Calculated properties

LDA predicts that C3H5N9 (space group P-1, triclinic) has a theoretical Eg (direct) of 3.370 eV.
MGGAC gives C18H14O2S2 (space group P-1) a theoretical Eg (direct) of 1.319 eV.
HSE06 predicts that ZnAs2 (space group I4122, tetragonal) has a theoretical Eg (direct) of 1.490 eV. In the lab, ZnAs2 (P21/c) shows a band gap of 0.9 eV (298 K).
RS-DDH predicts that C2H6Br5SeTa (space group Cmc21, orthorhombic) (pressure: 2 GPa) has a theoretical Eg (direct) of 3.385 eV.
DD-r2SCANH predicts that VNO2F6 (space group Cmmm, orthorhombic) (pressure: 1 GPa) has a theoretical Eg (direct) of 7.627 eV.
HSE06 gives SrPbIn2Al2Te8 (space group P422, tetragonal) a theoretical Eg (direct) of 1.650 eV and a hole effective mass (harmonic mean over directions) of 0.575 m_e.
HSE06 gives Mg4Nb2O9 (space group P-3c1) a theoretical Eg (direct) of 5.383 eV.
HSE06 gives 36H-SiC (biaxial ε∥ = -0.75%, (0001) plane) a theoretical Eg (direct) of 3.936 eV, an energy relative to the unstrained structure of 2.316 meV per atom and a mean in-plane normal stress in the tension-positive convention of -4.881 GPa. Measurements on unstrained SiC (cubic, F-43m) find a smallest direct gap of 6.0 eV (300 K).
HSE06 gives BiTlF6 (space group R-3, rhombohedral) a theoretical Eg (direct) of 4.500 eV and a hole effective mass (harmonic mean over directions) of 1.230 m_e.
BLYP gives ordered Ba0.8Ca0.2O (space group I4/m, tetragonal) a theoretical Eg (direct) of 2.328 eV.
HSE06 gives Li3PSe4 (space group I-42m, tetragonal) a theoretical Eg (direct) of 3.024 eV and a hole effective mass (harmonic mean over directions) of 1.024 m_e.
HSE06+D3 gives CS2 (space group Pbcn) (at 2 GPa) a theoretical Eg (direct) of 3.574 eV.
HSE06+D3 predicts that LaAlCl6 (space group C2, monoclinic) (remark: doubtful: two programs disagree under rev-vdW-DF2) has a theoretical Eg (direct) of 5.855 eV.
DD-RSH-CAM predicts that La4Ti3O12 (space group R-3, rhombohedral) has a theoretical Eg (direct) of 5.553 eV. In experiments on La4Ti3O12 (R-3), the band gap is 3.9 eV (powder, diffuse reflectance).
optB86b-vdW predicts that Si2H7NS (space group Cc, monoclinic) has a theoretical Eg (direct) of 2.972 eV.
r2SCANh gives 1T-HfSe2 (space group P-3m1, trigonal) a theoretical Eg (direct) of 2.311 eV. Experiment gives HfSe2 (P-3m1) a smallest direct gap of 2.02 eV (1T, reflectivity).